First-principles data

When ScZrMoAl3 (space group R-3m, rhombohedral) is calculated with PBEsol, the crystallographic density D_x is 4.92 g/cm³ and the electronic DOS g(E_F) is 0.69 per eV per atom. We ran HSE06 on KNa(NO2)2 (space group Fddd) and found that its computed minimum direct band gap is 4.51 eV. We ran r2SCAN on Li2In3 (space group P4/m, tetragonal) and found that its ΔE_f is -0.28 eV per atom. When SiTe2 (space group I-42d, tetragonal) is calculated with HSE06, the computed minimum direct band gap is 2.14 eV. We ran r2SCAN+rVV10 on CsTlSe (space group P3m1, trigonal) and found that its crystallographic density D_x is 5.87 g/cm³, its decomposition energy ΔE_d (compound minus competing phases) is 68 meV per atom and its cohesive energy is 2.82 eV per atom. When Bi(HCO2)3 (space group R3m, rhombohedral) is calculated with r2SCAN, static, by perturbation theory, the zero-frequency second-order non-linear optical coefficient d of the powder is 3.30 pm/V and the static-limit second-order nonlinear coefficient d for identical polarisations at the optimum orientation is 4.77 pm/V. We ran r2SCAN on LiAgGa2S4 (space group I-4, tetragonal) and found that its ΔE_f is -0.92 eV per atom. When K4Pt3 (space group P63/m, hexagonal) is calculated with a learned potential, on a structure that the potential relaxed and DFT didn't, the mean atomic volume of the structure optimised with a machine-learned potential and not with DFT is 36.06 Å^3/atom, the MLFF formation energy E_form of the MLFF-optimised structure without DFT re-optimisation is 0.147 eV per atom and the MLIP energy above competing phases (MLIP-relaxed structure, no DFT relaxation) is 235 meV per atom. We ran r2SCAN on Y5Ru3 (space group P63/mcm, hexagonal) (remark: the magnetic order is undecided) and found that its magnetic moment per atom is 0.04 μB per atom. We ran r2SCAN on CaAu2O4 (space group I41/a, tetragonal) and found that its electron effective mass m* is 2.52 m_e. We ran r2SCAN on Ba(N3)2 (space group P21/m, monoclinic) (remark: without LO-TO splitting) and found that its highest Γ-point phonon frequency is 2197 cm⁻¹. When K2LuZn3Ge3 (space group P3m1, trigonal) is calculated with r2SCAN, the ΔE_f is -0.32 eV per atom. We ran r2SCAN on cubic K2LiAlF6 (space group Fm-3m, cubic) and found that its r2SCAN electronic dielectric constant is 2.03. When DyMg5CuAg3 (space group R3m, rhombohedral) is calculated with a learned potential, at 300 K with vibrations, on a structure that the potential relaxed and DFT didn't, the vibrationally corrected equilibrium volume at room temperature (machine learning interatomic potential) is 19.71 Å^3/atom. When Tl6WO12 (space group R-3, rhombohedral) is calculated with r2SCAN, the ΔE_f is -1.11 eV per atom. We ran r2SCAN on CaPd3P (space group Aea2, orthorhombic) and found that its magnetic moment per atom is 0.00 μB per atom. When Tl3SI (space group P4mm, tetragonal) is calculated with r2SCAN, the mean atomic volume is 37.2 Å^3/atom. When InGaS3 (space group P-3m1, trigonal) is calculated with r2SCAN+rVV10, the electron effective mass m* is 0.24 m_e. When Li2BeSi (space group P63mc) is calculated with r2SCAN, the crystallographic density D_x is 1.53 g/cm³, the decomposition energy ΔE_d (compound minus competing phases) is 19 meV per atom, the cohesive energy is 3.11 eV per atom and the electronic DOS g(E_F) is 0.10 per eV per atom. When CaYOs2Si2 (space group P4mm) is calculated with PBE, the crystallographic density D_x is 7.85 g/cm³, the decomposition energy ΔE_d (compound minus competing phases) is 50 meV per atom, the cohesive energy is 5.89 eV per atom and the electronic DOS g(E_F) is 0.73 per eV per atom. When L12 ZrAl3 is calculated with LDA, the crystallographic density D_x is 4.34 g/cm³ and the electronic DOS g(E_F) is 0.43 per eV per atom. Experimentally, ZrAl3 (tetragonal, I4/mmm) has a density of 4.1 g/cm³. We ran PBEsol on BaNb4O5F (space group P4/mmm) and found that its computed E_g is 0.00 eV. We ran r2SCAN on orthorhombic Ti3Sn and found that its crystallographic density D_x is 6.03 g/cm³, its decomposition energy ΔE_d (compound minus competing phases) is 14 meV per atom and its electronic DOS g(E_F) is 0.68 per eV per atom. In the lab, Ti3Sn (P63/mmc) shows a density of 6 g/cm³. We ran PBEsol on Li2PdIn (space group F-43m, cubic) and found that its intrinsic resistivity at 300 K is 8.2 uOhm cm. We ran r2SCAN with independent particles and G0W0's gap on rutile TiO2 (space group P42/mnm) and found that its electronic contribution to the relative permittivity at the independent-particle level is 5.99. In experiments on TiO2 (P42/mnm), the electronic permittivity is 7.33 (rutile, low temperature). When Mg3ZnTe4 (space group I-42m) is calculated with r2SCAN, the magnetic moment per atom is 0.00 μB per atom. We ran r2SCAN on LiMgIn2 (space group P4/mmm, tetragonal) and found that its mean atomic volume is 21.4 Å^3/atom. We ran r2SCAN on CsBeSb (space group P63/mmc, hexagonal) and found that its mean atomic volume is 32.2 Å^3/atom. We ran r2SCAN on CaMg2NiIn2 (space group Cmcm, orthorhombic) and found that its rms Fermi velocity is 6.04 10⁵ m/s and its ω_p,max/ω_p,min is 1.28. We ran G0W0 with spin-orbit coupling on ZrSnS3 (space group Pnma, orthorhombic) and found that its computed E_g is 1.80 eV. Experimentally, ZrSnS3 (Pnma) has a band gap of 1.21 eV (powder, optical measurement). We ran HSE06 on CuNbS2 (space group P63mc, hexagonal) and found that its mean atomic volume is 16.3 Å^3/atom. When Dy4Rh5Bi4 (space group P-43m, cubic) is calculated with r2SCAN (remark: 4f moments left out), the largest site-resolved magnetic moment is 0.67 Bohr magnetons, the J_s is 0.06 T, the Fermi-level spin polarization magnitude is 16 % and the lowest energy among non-FM spin configurations, referenced to FM is 46.2 meV per magnetic atom.